{"compound": "hexagonal TaWS₂Se₂", "space_group": "P6̄m2, #187", "system": "(0001) in-plane biaxial strain of +1.5%", "method": "optB88-vdW", "computed band gap [eV]": 0.0}
{"compound": "monoclinic niobium pentoxide", "space_group": "P2/m, #10", "method": "MACE-MPA-0 (machine-learned potential)", "remark": "doubtful", "volume [Å³ per atom]": 14, "lab value": "Nb2O5 (C2/c): volume = 11.91 Å³/atom (diffraction)"}